According to DFT-r2SCAN, ordered CdSe0.5S0.5 (P3m1) (2/2 superlattice) has a cell volume per atom of 27.1 Å^3/atom.
According to DFT-HSE06, orthorhombic tridymite (silica) (C2221) (uniaxial strain ∥ [001]: -3%) has a calculated direct gap E_g,dir of 7.479 eV. Measurements on unstrained SiO2 (P42/mnm) find an optical gap of 8.75 eV (single crystal, 290 K, optical absorption threshold).
According to DFT-HSE06, NiSn2 (Pnnm) (remark: doubtful: it relaxed to a cell whose proportions differ from the given one's by over 8%) has a lowest zone-centre optic mode frequency (negative when imaginary) of 59.93 cm^-1.
At the PET-OMAD-S (machine-learned potential) level, Lu3TaN4 (Cmmm) shows a lowest zone-centre optic mode frequency (negative when imaginary) of 103.3 cm^-1.
At the DFT-r2SCAN level, α-VIr (Cmmm) (-1.5% uniaxial strain along [100], other dimensions held) shows a lowest zone-centre optic mode frequency (negative when imaginary) of 123.8 cm^-1.
At the r2SCAN0 level, BaCo2F6 (P-31m) (uniaxial strain ∥ [11-20]: +2.4%) shows a net magnetic moment μ of 0.67 Bohr magnetons per atom.
According to DFT-HSE06, LiCuF2 (R-3m) has a formation energy from the elements of -2.17 eV per atom.
At the SevenNet-0 (machine-learned potential) level, Mg4Te3O (P-43m) shows a bulk modulus B of 46 GPa.
At the DFT-PBEsol level, LiCd2GaSe4 (I-4) (remark: without LO-TO splitting) shows an ω_max(Γ) of 362 cm^-1.
At the BEEF-vdW level, TiAgCu (I4mm) (at the lattice parameters of ZrAgCu) shows a lowest zone-centre optic mode frequency (negative when imaginary) of 121.9 cm^-1.
At the DFT-PBEsol level, PdSe2 (P21/c) (remark: doubtful: the cell's symmetry or starting geometry may have kept it from a lower structure) shows a cell volume per atom of 20.7 Å^3/atom. Measurements on PdSe2 (Pbca) find a volume of 21.20 Å³/atom (diffraction).
According to optB88-vdW, InGa3P2As2 (P3m1) (at 4 GPa) has a cell volume per atom of 22.7 Å^3/atom.
At the DFT-r2SCAN level, MoN2 (molybdenum dinitride) (P-6m2) (pressurized to 10 GPa) shows a (V − V_0)/V_0 of -2.766 %.
At the AM05 level, La3FeBi (R3m) (under biaxial strain of +2% in the (0001) plane) shows a cell volume per atom of 29.1 Å^3/atom.
According to DFT-HSE06, ordered Cd0.25Zn0.75Se0.5Te0.5 (Cm) (+3.6% (001) biaxial strain, out-of-plane dimension fixed) has a calculated band-gap energy of 1.25 eV.
According to r2SCAN+D4, Na3Sr3Zn3Bi2As (Imm2) has a formation energy from the elements of -0.49 eV per atom.
According to WC, Hf3VN (Pm-3m) (at the lattice parameters of Hf3TiN) has a N(E) within ~0.2 eV of E_F of 0.817 states/eV per atom and a highest spin magnetic moment among all atomic sites of 0.000 μ_B.
At the TM level, ZrCu2SiGe (Cmcm) shows a N(E) within ~0.4 eV of E_F of 0.274 states/eV per atom.
At the DFT-PBEsol level, V2Ir3Si (P4/mmm) shows a formation energy from the elements of -0.56 eV per atom.
At the DFT-r2SCAN level, ScTiPd2 (P4/mmm) shows a cell volume per atom of 16.9 Å^3/atom.
According to DFT-PBEsol, delta-Al3Ni2 (P-3m1) (-3% uniaxial strain along [11-20]) (remark: without LO-TO splitting) has an ω_max(Γ) of 397 cm^-1.
At the DFT-r2SCAN level, orthorhombic bismuth metasilicate (Cmc21) (uniaxial strain ∥ [100]: -1%) shows a cell volume per atom of 13.9 Å^3/atom.
According to DFT-r2SCAN, CaSn2 (P-3m1) has a C44 of 26.17 GPa, a Poisson's ratio from the Hill-averaged bulk and shear moduli of 0.277, an aggregate compressional wave velocity V_P of 3.707 km s⁻¹, a shear sound speed (polycrystalline) of 2.060 km s⁻¹ and an elastic-constant Debye temperature T_D of 218.8 K.
According to DFT-PBEsol, Ra3Sr2CaSe3Te3 (Cm) (remark: doubtful) has a conduction-band effective mass of 0.38 mₑ.
At the DFT-HSE06 level, NaGaS2 (P-3m1) (on the lattice of NaAlS2) shows a calculated direct gap E_g,dir of 3.018 eV.
According to HSE12s, TiSi (P21/m) has a calculated band-gap energy of 0.00 eV. In the lab, TiSi (Pnma) shows a band gap of 0 eV (metallic, no gap).
According to DFT-PBEsol, CsGaSe2 (C2/c) has a calculated band-gap energy of 2.46 eV.
At the PET-OMat-S (machine-learned potential) level, ordered SnS0.25Se0.5Te0.25 (Cmmm) shows a formation energy from the elements of -0.39 eV per atom.
At the DFT-r2SCAN level, In5AlAs6 (P3m1) (-1.5% uniaxial strain along [1-100]) shows a cell volume per atom of 27.3 Å^3/atom.
At the DFT (LDA) level, SnSe (tin selenide) (R-3m) (remark: without LO-TO splitting) shows an ω_max(Γ) of 206 cm^-1.
According to vdW-DF, ZrSn2S6 (R-3) has a lowest zone-centre optic mode frequency (negative when imaginary) of -53.10 cm^-1.
According to DFT-PBEsol, CsAgS (P-6m2) has a conduction-band effective mass of 0.10 mₑ.